TiV$_{2}$NbO$_{8}$ (Cmmm) by MACE-MPA-0 (machine-learned potential) => volume 11.1 Å³/atom
ordered Mg$_{0.5}$Zn$_{0.5}$Te (P$\bar{4}$m2), +2% biaxial strain parallel to (001) by PBEsol => volume 31.1 Å³/atom
BiTaO4 (C2/c) by MACE-MPA-0 (machine-learned potential) => volume 13.5 Å³/atom; vs measured: BiTaO4 (Pnna): volume = 13.72 Å³/atom (diffraction)
CdHgV$_{2}$O$_{7}$ (Ima2) by PBE+U => net magnetic moment 0.00 μB/atom
Li$_{2}$TaVO$_{6}$ (R3) by PBE => calculated band gap 2.80 eV
Ce$_{3}$Sn (Pm$\bar{3}$m) by PET-OMat-S (machine-learned potential) (remark: without LO-TO splitting) => highest zone-center phonon frequency 125 cm-1
ordered Sb$_{2}$Se$_{0.5}$Te$_{2.5}$, 2D sheet, in-plane ε$_{xx}$ = ε$_{yy}$ = +2% by PBE => mean distance to the nearest neighbour 3.045 Å, height between the outermost atoms 7.255 Å, shortest distance from Se to its first shell of neighbours 3.078 Å, longest distance from Se to its first shell of neighbours 3.131 Å
ZnTe (F-43m) by SevenNet-l3i5 (machine-learned potential) => bulk modulus 45 GPa; vs measured: bulk modulus = 51 GPa